Calculated properties

| Compound | Space group | Case | Functional | Mean atomic volume [Å3/atom] | experiment |
|---|---|---|---|---|---|
| CdHg3Te4 | I-42m | -2% (100) biaxial strain | PET-OMAD-S (machine-learned potential) | 34 | - |
| Co2AuCu2In | P3m1 | at 8 GPa | PBEsol | 13 | - |
| Ca2O6SZn | R-3 | - | MACE-MPA-0 (machine-learned potential) | 10 | - |
| Zn3Ge | Immm | - | PET-MAD-S 1.6 (machine-learned potential) | 16 | - |
| AgGeZr | I4/mmm | - | r²SCAN | 18 | - |
| F6PdRb | R-3m | - | PBEsol | 16 | - |
| cubic BaFeO3 | Pm-3m | -2.4% [111] uniaxial strain | PBEsol | 12 | unstrained BaFeO3 (R3m): volume = 13.08 Å³/atom (293 K, diffraction) |
| AgCu2O4 | Imma | - | PET-OMat-S (machine-learned potential) | 13 | - |
| Ti2WZr | P4/mmm | - | EAM (force field) | 18 | - |
| Zn7S5SeTe | R3m | - | PET-MAD-S 1.6 (machine-learned potential) | 21 | - |
| WTiSi2 | Pmn21 | -1.2% biaxial strain in the (010) plane | PBEsol | 14 | - |
| Sb3Te4 | R-3m | - | r2SCAN+D3(BJ) | 32 | - |
| C2TaZr3 | C2/m | - | MACE-MPA-0 (machine-learned potential) | 16 | - |
| MgAl2SnO6 | P-3m1 | - | PBEsol | 11 | - |
| Bi2Te3-type diindium tritelluride | - | +1.5% [11-20] uniaxial strain | rVV10 | 32 | unstrained In2Te3 (F-43m): volume = 35.18 Å³/atom (diffraction) |
| Ni5Ta | P-62m | - | SevenNet-l3i5 (machine-learned potential) | 12 | - |
| Al4Bi2SeS | I-4m2 | - | HSE06 | 22 | - |
| AgF6Pt | R-3 | initially R-3 | r²SCAN | 14 | - |
| Cd5Sr | F-43m | - | PBEsol | 24 | - |
| SrPd3Au2 | P6/mmm | - | r²SCAN | 20 | - |
| CuMgRbTe2 | I-4m2 | +1% [110] uniaxial strain | r²SCAN | 30 | - |
| Ge2MoSn | Pmc21 | - | PBEsol | 20 | - |
| tetragonal silicon(IV) sulfide | - | 3 GPa | r²SCAN | 20 | SiS2 (I-42d) at ambient pressure: volume = 21.34 Å³/atom (diffraction) |
| MgNdOP | R-3m | +1.6% (11-20) biaxial strain | PBEsol | 19 | - |